orthorhombic SnNiMgCa6 (Immm), spin-unpolarized / r²SCAN / formation energy: -0.22 eV per atom
tetragonal Au2SrSi2 (I4/mmm) / r²SCAN / formation energy: -0.52 eV per atom
hexagonal CrTiGe (P-62m), spin-unpolarized / r²SCAN / formation energy: -0.29 eV per atom
NiMoF6 (R-3) / GGA-PBE / formation energy: -2.17 eV per atom
NaMn2AsO (P4mm) / r²SCAN / formation energy: -1.04 eV per atom
tetragonal Sn3Ca5 (I4/mcm), spin-unpolarized / r²SCAN / formation energy: -0.72 eV per atom
Ac2Ti2O7 (Cmc21) / r²SCAN / formation energy: -3.64 eV per atom
Li3PS4 (Pmn21) / GGA-PBE / formation energy: -0.95 eV per atom
MoB3P5 (P3m1), no spin / r²SCAN / formation energy: -0.45 eV per atom
Cs2CuInCl6 (R-3m) / r2SCAN+rVV10 / formation energy: -1.72 eV per atom
triclinic MgH2F10B2 (P-1) / r2SCAN+rVV10 / formation energy: -2.87 eV per atom
rhombohedral HfEuO3 (R-3c) / GGA-PBE / formation energy: -3.28 eV per atom
Re3SiAs6 (R-3m) / r2SCAN+rVV10 / formation energy: -0.18 eV per atom
trigonal Th2P2Te (P-3m1) / r2SCAN+rVV10 / formation energy: -1.44 eV per atom
Tl2HfCl6 (Fm-3m) / r²SCAN / formation energy: -1.79 eV per atom
monoclinic CrIn2CoO6 (P21/c) / r2SCAN+U / formation energy: -1.81 eV per atom
Rb2SiBrF5 (I4mm) / r2SCAN+rVV10 / formation energy: -3.08 eV per atom
hexagonal In3Ir2Sr (P6/mmm), spin-unpolarized / r²SCAN / formation energy: -0.36 eV per atom
Cs4NiAg2O2 (P42/mmc) / GGA-PBE / formation energy: -0.57 eV per atom
hexagonal ReW3C3 (P63mc) / r2SCAN+rVV10 / formation energy: -0.12 eV per atom
monoclinic Na2HF4 (P2/m) / r2SCAN+rVV10 / formation energy: -2.20 eV per atom
monoclinic ZnCoSe2O6 (P21/c) / r2SCAN+U / formation energy: -1.17 eV per atom
marcasite CoS2 / r²SCAN / formation energy: -0.46 eV per atom; vs observed: CoS2 (Pa-3): formation enthalpy = -153.13 kJ/mol (298 K)
cubic TaTl3S4 (P-43m) / r²SCAN / formation energy: -0.73 eV per atom
orthorhombic Sn4Pd (Ccce) / GGA-PBE / formation energy: -0.23 eV per atom; vs observed: formation enthalpy = -135 kJ/mol
monoclinic VBeMgN3 (Cc) / r²SCAN / formation energy: -1.06 eV per atom
cubic TaKF6 (Fm-3m) / HSE06 / formation energy: -3.42 eV per atom
AlOF (R3m) / r²SCAN / formation energy: -3.46 eV per atom
BaCd2As2 (Pnma) / GGA-PBE / formation energy: -0.62 eV per atom
tetragonal Mo2KO6 (P4/m) / r²SCAN / formation energy: -2.19 eV per atom
rhombohedral Ag3BO3 (R-3c) / r2SCAN+rVV10 / formation energy: -1.04 eV per atom
rhombohedral Cr3LiO6 (R3) / r2SCAN+U / formation energy: -2.15 eV per atom